Computed values

In the lab, BeS (F-43m) shows a band gap of 5.5 eV.
Q: What does RS-DDH give for BeS (P42/mnm)?
A: The computed band gap is 4.64 eV.

In the lab, unstrained Mn3Si (Fm-3m) shows a band gap of 0 eV (a metal, no gap).
Task: estimate the HSE06 result for Mn3Si (Pm-3m) (on the lattice of Mn3Ge).
Answer: computed band gap 0.00 eV

Task: estimate the HSE06 result for orthorhombic LiBiTi2O6 (Pmm2).
Answer: computed band gap 4.34 eV

Task: estimate the HISS result for tetragonal PbTiO3 (P4mm) (+1% biaxial strain in the (100) plane).
Answer: computed band gap 3.67 eV

Q: What does HSE06 give for orthorhombic IrAl3 (Cmcm)?
A: The computed band gap is 0.00 eV.

Task: estimate the HSE06 result for Cs3RbCu2P2 (Pm).
Answer: computed band gap 1.58 eV

Experimentally, unstrained InSb (sphalerite, F-43m) has a band gap of 0.18 eV (at Γ).
Task: estimate the PBE0 result for wurtzite InSb (P63mc) (+1.5% uniaxial strain along [0001]).
Answer: computed band gap 0.87 eV

Q: What does mBJ give for Al2S2Te (I41md)?
A: The computed band gap is 3.39 eV.

Q: What does WC give for tetragonal CaPbO2S (P4mm)?
A: The computed band gap is 0.00 eV.

Q: What does HISS give for orthorhombic TiHfCN (Pmm2) (in the TiNbCN lattice)?
A: The computed band gap is 0.00 eV.

Task: estimate the HSE06 result for hexagonal MoAl (P6_3/mmc) (in the TaAl lattice).
Answer: computed band gap 0.00 eV

When unstrained Ag2HgSnS4 (wurtzite-stannite, Pmn21) is measured, the band gap is 1.32 eV.
Task: estimate the vdW-DF2 result for Ag2HgSnS4 (I-42m) (+0.5% uniaxial strain along [001]).
Answer: computed band gap 0.00 eV

Q: What does vdW-DF-C09 give for YNiMnZn (R3m)?
A: The computed band gap is 0.00 eV.

Q: What does HSE03 give for cubic Sc4PSe3 (Pm-3m) (+1% (111) biaxial strain)?
A: The computed band gap is 0.00 eV.

Q: What does r2SCAN give for La3CoSn (Pm-3m) (-1.6% biaxial strain in the (111) plane)?
A: The computed band gap is 0.00 eV.

Q: What does HSE06 give for chalcopyrite CuBSe2 (under uniaxial strain of -4.5% in the [001] direction)?
A: The computed band gap is 2.13 eV.

Task: estimate the HSE06 result for HgCdSSe (Pmm2).
Answer: computed band gap 0.85 eV

Q: What does PBEsol give for orthorhombic Zr2Cu4Si3Ge (Amm2) (remark: doubtful: it relaxed to a cell whose proportions differ from the given one's by over 8%)?
A: The computed band gap is 0.00 eV.

Task: estimate the r2SCAN+rVV10 result for monoclinic CaTaNbO6 (Cm).
Answer: computed band gap 4.31 eV

Experimentally, unstrained ZnSe (cubic, F-43m) has a band gap of 2.8 eV.
Q: What does HSE06 give for ZnSe (+2% (110) biaxial strain)?
A: The computed band gap is 2.18 eV.

Task: estimate the HISS+SOC result for Ba6Sr2CaZn3 (Cmm2).
Answer: computed band gap 0.00 eV

Q: What does HSE06 give for monoclinic SnSiC (Cm) (in the GeSiC lattice)?
A: The computed band gap is 0.00 eV.

Q: What does HSEsol give for tetragonal TiGeO4 (I-4m2) (+1.2% (001) biaxial strain)?
A: The computed band gap is 3.95 eV.

Task: estimate the HSE06 result for rhombohedral Cd2Hg2ZnSe5 (R3m) (+1.2% (10-10) biaxial strain).
Answer: computed band gap 0.52 eV